First-principles data

Compound  Symmetry  Case  Theory  Calculated minimum direct band gap [eV]  experiment
LaSF  #129  -  DFT-HSE06  2.316  optical gap = 3.0 eV (tetragonal, PbFCl type, diffuse reflectance)
cubic TiSrO3  #221  +1.5% uniaxial strain along [111]  optB88-vdW  2.150  unstrained TiSrO3 (cubic perovskite, Pm-3m): smallest direct gap = 3.75 eV (Γ-Γ)
β-GaS  -  +3% biaxial strain in the (0001) plane, other dimensions held  PBEsol+D3(BJ)  1.034  unstrained GaS (P63/mmc): smallest direct gap = 2.8 eV (298 K, approximate one-photon absorption edge)
Al4P3As  Amm2  -  HSE06@PBE  2.166  -
Tl2As2HfS6  #147  -  GW (G0W0@PBE)  2.712  -
HgSO4  #216  -  LAK  2.298  -
TaScO4  #65  -  DFT-r2SCAN  3.003  -
Zn4S3Se  P3m1  at 4.5 GPa  GLLB-SC  3.174  -
SnSiO4  #3  at 3 GPa  HSE06@PBE  4.041  -
ZnK4PAs  #160  -  DFT-PBEsol  0.932  -
CuTe2Cl  -  sheet, +1.2% biaxial strain in its plane  HSE06+D3(BJ)  2.167  -
CdS  #186  -0.5% biaxial strain in the (10-10) plane  DFT-PBE  1.071  unstrained CdS (sphalerite, F-43m): band gap = 2.42 eV (298 K)
AlCu2ScO4  #164  -  DFT-r2SCAN  2.454  -
Zn2SSe  #156  +1.5% uniaxial strain along [11-20]  HSE06@PBE  2.422  -
MgZn4S4Se  R3m  +1.5% uniaxial strain along [1-100]  DFT-PBEsol  1.666  -
ilmenite-type NaNbO3  R-3  -1% uniaxial strain along [11-20]  HSE06@PBE  6.021  unstrained NaNbO3 (Pbcm): smallest direct gap = 4.45 eV (295 K, spectroscopic ellipsometry)
GaIn3Se4  -  freestanding sheet  DFT-PBE  1.467  -
Ge5SnN8  #6  -  HSE06@PBE  2.850  -
β-cristobalite SiO2  #227  -  HSE06@PBE  7.149  SiO2 (P42/mnm): optical gap = 8.75 eV (single crystal, 290 K, optical absorption threshold)
InSb  #186  on the lattice of GaSb  B3LYP  1.593  unstrained InSb (zinc blende, F-43m): band gap = 0.24 eV
Na2SiO3  #36  -  GW (G0W0@PBE)  7.121  -
Zr2BaSrO6  #123  -  HSE06@PBE  5.124  -
W2Se3Te  -  sheet  DFT-HSE06  1.854  -
LaLi3PSb  #156  -  DFT-HSE06  1.404  -
zinc-blende BP  -  -  DFT-HSE06  4.370  BP (F-43m): smallest direct gap = 4.25 eV (film, photo- and electroreflectance)
zinc-blende CdSe  F-43m  -  DFT-r2SCAN  1.024  band gap = 1.67 eV (zincblende)
TlSbTe2  R-3m  -  revPBE  0.210  -
PtK2C2  #164  +5.4% shear strain between [11-20] and [1-100]  DFT-PBE  0.885  -
ZnHgSSe  #160  +3% biaxial strain in the (0001) plane  HSE06@PBE  1.005  -
ZnCdTe2  #160  -  BLYP  0.717  -
YLuCl6  C2  +0.5% uniaxial strain along [100]  PBE+D3(BJ)  4.728  -
La3NbO7  Cmcm  -2.4% uniaxial strain along [100]  HSE06@PBE  4.872  -